DFT results

With PBE+D3(BJ), we obtain for TiNbS4 in P-1 a density of states within about 0.4 eV of the Fermi energy of 0.425 states/eV per atom.
With PBEsol, we obtain for neutral V_Se in a sheet of Hf3S4Se2 (27-atom supercell, elemental reference states) (remark: doubtful) an E_form of 3.02 eV.
Calculations on Ba4Zr2TiNbO12 in I4/mmm with PBEsol+U (remark: doubtful) yield a density of states within about 0.4 eV of the Fermi energy of 0.176 states/eV per atom.
With PBE, we obtain for neutral V_Bi in orthorhombic Bi2Al4O9 in Pbam (30-atom supercell) a M_tot per cell of 1.008 μ_B and a highest spin magnetic moment among all atomic sites of 0.330 μ_B.
Calculations on a neutral Au-on-In antisite in AuInO2 in R-3m (28-atom cell) with r2SCAN yield an average displacement of first-nearest-neighbor atoms away from the defect site of 0.080 Å and a maximum host-atom displacement of 0.080 Å.
With PW91, we obtain for a monoclinic Ga3AlAs4(010) slab in Cm (10.2 Å thick layer) a VBM depth below vacuum of 5.08 eV.
With PBEsol, we obtain for neutral V_Br in matlockite-type CaFBr (24-atom supercell) a M_tot per cell of 1 μ_B and a highest spin magnetic moment among all atomic sites of 0.026 μ_B.
With PBE+D4, we obtain for hexagonal Ba2SrCl6 in P-62m a harmonic mean of the directional hole effective masses of 1.300 m₀, a highest phonon frequency at q = 0 for the cell used in the calculation of 227.2 cm⁻¹ and a ΔE_mix vs. P-62m BaCl2 and P-62m SrCl2 of -6.378 meV per atom.
Measurements on LiAg3O2 (Ibam) find a volume of 14.10 Å³/atom (diffraction). Calculations on rhombohedral LiAg3O2 in R-3m with MACE-MPA-0 (machine-learned potential) yield a cell volume per atom of 17.2 Å^3/atom.
Calculations on a δ′-LiAl3(111) slab in Pm-3m (11.6 Å thick layer) with PBE (remark: doubtful: it includes the strain energy of another functional's geometry) yield a surface formation energy of 0.77 J/m^2.
With PBEsol, we obtain for Ni_Co in trigonal CoFe in P-3m1 (doped with 25% nickel and biaxially strained by +1.5% in the (0001) plane) (remark: not the ground state; doubtful: the cell may not be fully relaxed) a M_tot per cell of 4.662 μ_B and a highest spin magnetic moment among all atomic sites of 1.371 μ_B.
With PET-OMAD-S (machine-learned potential), we obtain for an α-CdSO4(100) slab in Pmn2_1 (6.5 Å thick layer) a surface formation energy of 0.38 J/m^2.
With PBEsol, we obtain for a trigonal NbGaC2(11-20) slab in P-3m1 (7.0 Å thick layer) a calculated energy gap of 0.00 eV.
Calculations on tetragonal HfZrGe2O8 in I-4 with LDA yield a calculated maximum bandgap in the neighbourhood of the Fermi energy of 3.769 eV and a calculated electronic gap between occupied and empty levels of 3.769 eV.
With PBE+D3, we obtain for Se_S in rhombohedral CdHgSTe in R3m (1 out of 7) a calculated electronic gap between occupied and empty levels of 0.000 eV.
Calculations on orthorhombic K2PbPCl in Cmmm with LDA yield a lowest ω_opt(Γ) (< 0 if imaginary) of -140.4 cm⁻¹.
With PBE, we obtain for a rhombohedral MgZn3O4(11-20) slab in R-3m (6.1 Å thick layer) a surface formation energy of 1.45 J/m^2.
Calculations on the (010) surface of In2AlP3 in Imm2 (6.1 Å film) with PBE+D3(BJ) yield an electron affinity (EA) of 4.51 eV.
With PBE0@PBE, we obtain for a monoclinic PbSbS2Br(100) slab in C2/m (13.7 Å thick layer) a VBM depth below vacuum of 6.19 eV.
When SnO (P4/nmm) is measured, the optical gap is 4.2 eV (nanostructure, 1 layer, electron energy-loss onset). Calculations on a 2D slab of orthorhombic SnO in Pmn2_1 (1-layer-thick film) with HSE06@PBE yield a calculated energy gap of 3.41 eV.
With LDA, we obtain for neutral V_N (site 3 of 4) in rhombohedral GeSi2N4 in R3m (28-atom supercell) a calculated maximum bandgap in the neighbourhood of the Fermi energy of 1.465 eV and a calculated electronic gap between occupied and empty levels of 0.000 eV.
Calculations on hexagonal close-packed Ti with PBEsol yield a density of states within about 0.2 eV of the Fermi energy of 1.066 states/eV per atom and a Fermi velocity averaged over the Fermi surface of 2.748 10⁵ m/s.
Calculations on a thin (0001)-oriented layer of In2O3 (thickness ≈ 10 Å, Sc substituted for the outermost In) with PBEsol yield an electron affinity (EA) of 4.74 eV.
Calculations on a sheet of Mo2S3Se in Pm (1 layer) with PBE+D3(BJ) yield a cleavage energy of 0.52 J/m^2.
With LDA, we obtain for a tetragonal CuO(101) slab in P4_2/mmc (7.7 Å thick layer) (remark: doubtful: it includes the strain energy of another functional's geometry) a surface formation energy of 1.00 J/m^2.
In the lab, Sb (R-3m) shows a volume of 29.99 Å³/atom (78 K, diffraction). With PET-MAD-S 1.6 (machine-learned potential), we obtain for rhombohedral Sb in R-3m a cell volume per atom of 31.7 Å^3/atom.
With PBE, we obtain for monoclinic Al6AsP2Sb3 in Cm an average distance d_avg from As to the 4 nearest atoms of 2.543 Å and an average distance d_avg from P to the 4 nearest atoms of 2.459 Å.
Calculations on a neutral Cu interstitial in zinc-blende HfC in F-43m (32-atom cell, Hf-rich) with r2SCAN yield an E_form of -0.39 eV.
Calculations on SnSiO4 in C2 with LAK (remark: doubtful: it includes the strain energy of another functional's geometry) yield a ΔEf of -2.29 eV atom⁻¹.
Calculations on neutral F_i in rutile SnO2 (24-atom supercell) with PBE yield a M_tot per cell of 1 μ_B and a highest spin magnetic moment among all atomic sites of 0.331 μ_B.
Calculations on an orthorhombic TiNbO4(100) slab in Cmmm (13.2 Å thick layer) with PBEsol yield a density of states within about 0.2 eV of the Fermi energy of 0.486 states/eV per atom.
With PBEsol, we obtain for cubic MgZnAl4O8 in F-43m a static dielectric constant κ of 8.5.